According to PBE, Lu3Co3Bi4 (I-43d) has a formation energy of -0.29 eV/atom.
According to PBEsol, In4GaSb5 (Imm2) has a density of 5.663 g/cm³, a mean distance to the nearest neighbour of 2.754 Å, a lattice constant a of 4.556 Å, a lattice constant b of 22.77 Å, a lattice constant c of 6.433 Å and a mean distance from the Sb site to its 4 nearest neighbours of 2.789 Å.
At the PBE level, ScInCu₂O₄ (P3̄1m) shows a volume of 13.6 Å³/atom.
According to HSE06@PBE, ZnCdMgO₃ (P3m1) has a theoretical smallest direct gap of 2.723 eV.
According to PBEsol, Al₃As₂Sb (Imm2) (+2.4% uniaxial strain along [100]) has a lowest optical phonon at the zone centre (negative if imaginary) of 73.13 cm⁻¹.
According to LDA, MnSe₂ (Pa3̄) has a volume of 15.9 Å³/atom.
According to LDA, SrMnSn2 (I4/mmm) (remark: not the ground state; doubtful) has a formation energy of -0.13 eV/atom.
According to LAK, wurtzite InN (P6₃mc) has a volume of 16.2 Å³/atom. In the lab, InN (P63mc) shows a volume of 15.39 Å³/atom (diffraction).
According to PET-MAD-S 1.6 (machine-learned potential), BaAlSn (P-6m2) has a volume of 32.5 Å³/atom.
According to PW91, antifluorite Li2Te (Fm-3m) (at 0.5 GPa) has a mean electron effective mass of 0.36 m_e.
According to r²SCAN+rVV10, trigonal Te (+2.4% uniaxial strain along [0001]) has a lowest optical phonon at the zone centre (negative if imaginary) of 85.34 cm⁻¹.
According to PBE+U, ordered Rb₁.₅Na₀.₅NiF₄ (P3̄m1) has a lattice constant a of 6.083 Å and a lattice constant c of 7.979 Å.
At the LDA+U level, TaVO4 (Cmmm) (remark: not the ground state) shows a net magnetic moment of 0.00 μB/atom.
According to PBE, SrO (Fm3̄m) (on the lattice of BaO) has an elastic constant C44 of 49.23 GPa.
According to PBEsol, a free-standing 2D crystal of Bi₂Te₂Se (+2.4% biaxial strain in its plane) has a theoretical smallest direct gap of 1.044 eV.
According to PBEsol, a free-standing 2D crystal of SnZrS₂Se₂ has a lattice constant a of 3.658 Å, a lattice constant b of 6.500 Å, a mean distance to the nearest neighbour of 2.608 Å and a height between the outermost atoms of 3.290 Å.